NaNp2F9 (Pnma): calculated and measured properties

Volume: measured: 14.08 Å³/atom (diffraction) | calculated: r²SCAN 13.85 Å³/atom; r2SCAN+U 13.88 Å³/atom